DFT results

Sr3Lu(BO3)3 (No. 148) | HSE06 | calculated minimum direct band gap: 6.38 eV | mass density: 4.93 g/cm³ | decomposition energy (negative if stable): -2 meV per atom
Sc2Al2C3 (No. 166), no spin | r2SCAN | calculated minimum direct band gap: 0.89 eV
BaHfSe3 (No. 62) | HSE06 | calculated minimum direct band gap: 1.60 eV | calculated band gap including spin-orbit coupling: 1.38 eV
Ga6Sb5Se6 (No. 3) | HSE06 | calculated minimum direct band gap: 1.36 eV | calculated band gap including spin-orbit coupling: 1.12 eV
kyanite-type Al2GeO5 | HSE06 | calculated minimum direct band gap: 6.12 eV
Ca3MoO6 (No. 148) | HSE06 | calculated minimum direct band gap: 4.03 eV
KCuBeTiSe3S (No. 40) | HSE06 | calculated minimum direct band gap: 2.41 eV
BiB2Se4 (No. 126) | HSE06 | calculated minimum direct band gap: 2.72 eV | calculated band gap including spin-orbit coupling: 1.73 eV
Ba4NbBi4 (No. 137) | HSE06 | calculated minimum direct band gap: 0.32 eV
CuZnAl2GeSi2BN8 (No. 7) | HSE06 | calculated minimum direct band gap: 3.92 eV | mass density: 4.66 g/cm³
gallium orthotantalate (GaTaO4) (No. 109) | HSE06 | calculated minimum direct band gap: 4.03 eV | calculated band gap including spin-orbit coupling: 4.03 eV; vs measured: GaTaO4 (P2/c): band gap = 4.61 eV (powder, diffuse reflectance)
α-Sr2VO4 (No. 139) | r2SCAN+U | calculated minimum direct band gap: 1.00 eV; vs measured: Sr2VO4 (I4/mmm): band gap = 0.2 eV (film, optical conductivity)